DFT results

| compound | symmetry | system | theory | remark | highest-frequency Γ mode without LO–TO splitting [1/cm] | experiment |
|---|---|---|---|---|---|---|
| delafossite GaCuO2 | - | under 10 GPa | r2SCAN meta-GGA | without LO-TO splitting | 773 | GaCuO2 (rhombohedral delafossite, R-3m) at ambient pressure: highest zone-centre phonon = 729 cm⁻¹ (Raman spectroscopy) |
| Mg-Sn compound MgSn8 | I4/mmm | - | HSE06 hybrid DFT | without LO-TO splitting | 162 | - |
| zincblende InSb | - | - | GGA-PBEsol | without LO-TO splitting | 173 | highest zone-centre phonon = 180 cm⁻¹ (zinc blende, Raman spectroscopy) |
| yttrium cobalt boride YCo3B2 | P6/mmm | under 20 GPa | HSE06 hybrid DFT | without LO-TO splitting | 681 | - |
| HgCdSeTe | R3m | - | GGA-PBEsol | without LO-TO splitting | 171 | - |
| orthorhombic Ga2Se3 | Imm2 | - | PET-OMAD-S (machine-learned potential) | without LO-TO splitting | 272 | - |
| K2SnF6 | P-31m | - | GGA-PBEsol | without LO-TO splitting | 546 | - |
| iron platinum antimonide FePt2Sb | I4/mmm | - | GGA-PBEsol | without LO-TO splitting | 175 | - |
| Ru-Pt compound RuPt2 | I4/mmm | - | GGA-PBEsol | without LO-TO splitting | 173 | - |
| Mg2SiO4 | Fd-3m | biaxially strained by +1% in the (110) plane | GGA-PBEsol | without LO-TO splitting | 797 | unstrained Mg2SiO4 (spinel, Fd-3m): highest zone-centre phonon = 837 cm⁻¹ (powder, micro-Raman) |
| yttrium platinum palladium silicide Y2Pt3PdSi2 | P3m1 | - | GGA-PBEsol | without LO-TO splitting | 293 | - |
| HgAlSI | P3m1 | - | HSE06+D3 | without LO-TO splitting | 458 | - |
| MgY2Se4 | R-3m | - | PET-OMAD-S+D3(BJ) (machine-learned potential) | without LO-TO splitting | 269 | - |
| V3C2N | Immm | - | GGA-PBEsol | without LO-TO splitting | 697 | - |
| Mg-Hf-Ag compound MgHfAg4 | Cmmm | under 3 GPa | GGA-PBEsol | without LO-TO splitting | 247 | - |
| IBr | P21/c | - | rVV10 | without LO-TO splitting | 200 | - |
| ordered In0.75Ga0.25N | I-42m | - | GGA-PBEsol | without LO-TO splitting | 605 | - |
| MgCd2SeTe2 | Cm | - | r2SCAN meta-GGA | without LO-TO splitting | 278 | - |
| terbium ruthenium boride TbRu2B2 | I4/mmm | - | HSE12 | without LO-TO splitting | 589 | - |
| B1 AlN | - | -3% equibiaxial strain in (110), other strain components zero | GGA-PBEsol | without LO-TO splitting | 587 | AlN (F-43m): highest zone-centre phonon = 646 cm⁻¹ (film, infrared spectroscopic ellipsometry) |
| Ga2CuAsSe2 | I-4m2 | - | DFT-LDA | without LO-TO splitting | 277 | - |
| elpasolite BiAgCs2Br6 | - | under 1 GPa | GGA-PBEsol | without LO-TO splitting | 186 | BiAgCs2Br6 (Fm-3m): highest zone-centre phonon = 177 cm⁻¹ (by Raman spectroscopy, on a single crystal) |
| cesium gold chloride Cs3AuCl2 | I4/mmm | - | HSE06 hybrid DFT | without LO-TO splitting | 109 | - |
| lutetium copper oxide Lu3CuO6 | P-1 | +3% uniaxial deformation along [100] | HSE06 hybrid DFT | without LO-TO splitting | 652 | - |
| titanium hafnium tungsten carbide TiHfWC3 | Imm2 | - | GGA-PBEsol | without LO-TO splitting | 686 | - |
| Ti-Pt-Pd compound TiPt6Pd | P4/mmm | biaxially strained by +1% in the (001) plane | HSE06 hybrid DFT | without LO-TO splitting | 196 | - |
| Fe-Ni compound Fe5Ni | P4/mmm | -3% uniaxial deformation along [001] | GGA-PBEsol | not the ground state; without LO-TO splitting | 355 | - |
| Mg-Sc-Sn compound Mg2ScSn | P4/mmm | biaxially strained by +2.4% in the (001) plane | r2SCAN meta-GGA | without LO-TO splitting | 268 | - |
| CuGeNO | Pmmn | - | r2SCAN meta-GGA | without LO-TO splitting | 927 | - |
| tetragonal InAgS2 | - | -1% uniaxial deformation along [100] | GGA-PBEsol | without LO-TO splitting | 313 | - |
| MgCd3Ge2O8 | R-3m | - | r2SCAN meta-GGA | without LO-TO splitting | 748 | - |
| bismuth gallium sulfide BiGaS3 | P21/m | - | MACE-MPA-0 (machine-learned potential) | without LO-TO splitting | 383 | - |